First-principles data

B₄C₃Ti₃W₂ in P-6m2
functional: r2SCAN
bulk modulus: 290 GPa

beta1-Cu3Al in Fm-3m
functional: r2SCAN
bulk modulus: 152 GPa

CrMnScTe₄ in Imma
functional: r2SCAN+rVV10
bulk modulus: 53 GPa

CoFeIn2AlO7 in P63mc
functional: r2SCAN+U
bulk modulus: 186 GPa

B₂GaMo₂ in Cmmm
functional: r2SCAN
bulk modulus: 250 GPa

C₂NbOs₆Ta in P4/mmm
functional: r2SCAN
bulk modulus: 352 GPa

Ag₂Ba₄Bi₂PbTe₆ in R-3m
functional: r2SCAN+rVV10
bulk modulus: 37 GPa

Al₄FeRu₅ in P4/mmm
functional: r2SCAN
bulk modulus: 224 GPa

CaOPb₃Se₃ in P4/mmm
functional: r2SCAN+rVV10
bulk modulus: 58 GPa

Hf₆Mn₁₁Nb₂ in R-3m
functional: r2SCAN
bulk modulus: 99 GPa

Ru₃W in P-6m2
functional: r2SCAN
bulk modulus: 328 GPa

BaBi₁₂Cs₅Mg₆Mn₆ in Pmmm
functional: r2SCAN
bulk modulus: 23 GPa

FeO₂ in Ima2
functional: r2SCAN+U
bulk modulus: 13 GPa

Si₃Ti₅ in I4/mcm
functional: r2SCAN
bulk modulus: 150 GPa
experiment: Si3Ti5 (P63/mcm): bulk modulus 140 GPa (single crystal, Hill average of elastic constants measured by resonance)

CuIr₆Ta₇ in P4/mmm
functional: r2SCAN
bulk modulus: 274 GPa

Ca5Pm7Tl2Sn2N4 in P2/m
functional: r2SCAN
bulk modulus: 72 GPa

Al₂Mn₄MoTa in P4/mmm
functional: PBEsol
bulk modulus: 229 GPa

CuO₃Sc in R3c
functional: r2SCAN+U
bulk modulus: 174 GPa

Er2MoO5 in P4/m
functional: r2SCAN
bulk modulus: 171 GPa

Ti2RuOs in Fm-3m
functional: r2SCAN
bulk modulus: 247 GPa

HfOs₂Sn in Fm-3m
functional: r2SCAN+rVV10
bulk modulus: 249 GPa

Mn3PtB in Pm-3m
functional: r2SCAN
bulk modulus: 122 GPa

BaGe₄Sr in P-3m1
functional: r2SCAN
bulk modulus: 50 GPa

Be₇C₂N₂ in Fd-3m
functional: r2SCAN+rVV10
bulk modulus: 215 GPa